Pt3AuPd2Cu6 (I4mm, tetragonal), +1.5% isotropic strain within the (100) plane
functional: r²SCAN
volume: 14 Å³ per atom

Si4AsN3O2 (P1), P1 order with 46% unlike pairs
functional: MACE-MPA-0 (machine-learned potential)
volume: 14 Å³ per atom

Ni3N (P6_322, hexagonal), ε_[11-20] = -2%, uniaxial
functional: PET-MAD-S 1.6 (machine-learned potential)
volume: 10 Å³ per atom

CaAg2O4 (I4_1/a, tetragonal)
functional: optPBE-vdW
volume: 13 Å³ per atom

C54 TiGe2 (Fddd), +3% uniaxial strain along [010]
functional: PET-MAD-S 1.6 (machine-learned potential)
volume: 16 Å³ per atom
lab value: unstrained TiGe2 (Fddd): volume 15.97 Å³/atom (diffraction)

Cu5RhPt2 (P3m1, trigonal)
functional: r²SCAN
volume: 13 Å³ per atom

Pt2Se3 (R-3m, rhombohedral)
functional: r²SCAN+rVV10
volume: 20 Å³ per atom

La2ScInO6 (P2_1/c, monoclinic), at a pressure of 3 GPa
functional: HSE
volume: 13 Å³ per atom

C7H5Br2NO2 (P-1, triclinic), at a pressure of 1.5 GPa
functional: HSE06+D3
volume: 11 Å³ per atom
lab value: C7H5Br2NO2 (P-1) at ambient pressure: volume 12.35 Å³/atom (293 K, diffraction)

ordered Cs0.25K0.25Na0.5MgBi (I4mm, tetragonal)
functional: GGA-PBEsol
volume: 33 Å³ per atom

Ru2PtCu4Al3 (P3m1, trigonal)
functional: r²SCAN
volume: 15 Å³ per atom

K3AlF6 (Fm-3m, cubic), relaxed from Immm
functional: r²SCAN
volume: 16 Å³ per atom

SnMn2SeS2 (C2/m, monoclinic)
functional: GGA-PBEsol
remark: not the ground state
volume: 17 Å³ per atom

ordered In0.75Al0.25N (Cm, monoclinic)
functional: r²SCAN
volume: 14 Å³ per atom

ordered Mg0.5Zn0.5O (Pna2_1, orthorhombic)
functional: r²SCAN
volume: 12 Å³ per atom

C7H4Br2O (P2_1/m, monoclinic), +3% isotropic strain within the (010) plane
functional: r²SCAN+D3(BJ)
volume: 13 Å³ per atom
lab value: unstrained C7H4Br2O (P21/m): volume 12.96 Å³/atom (123 K, diffraction)

LuIrFeB2 (I-4m2, tetragonal)
functional: r²SCAN
volume: 13 Å³ per atom

IrPd8 (I4/mmm, tetragonal)
functional: SevenNet-0 (machine-learned potential)
volume: 15 Å³ per atom

Ca6SnSiNF (F-43m, cubic)
functional: PET-MAD-S 1.6 (machine-learned potential)
volume: 23 Å³ per atom

orthorhombic perovskite KNbO3, at a pressure of 7.5 GPa
functional: AM05
volume: 12 Å³ per atom
lab value: KNbO3 (Amm2) at ambient pressure: volume 12.94 Å³/atom (diffraction)

Nb4GaS8 (F-43m)
functional: MACE-MPA-0 (machine-learned potential)
volume: 20 Å³ per atom
lab value: volume 19.15 Å³/atom (50 K, diffraction)

HfTiIr4Zn2 (I-4m2)
functional: PET-OMat-S (machine-learned potential)
volume: 15 Å³ per atom

FePt3Co8 (P2/m, monoclinic)
functional: GGA-PBEsol
volume: 12 Å³ per atom

Au3AgIn3Sb2 (F222, orthorhombic)
functional: PET-OMAD-S (machine-learned potential)
volume: 23 Å³ per atom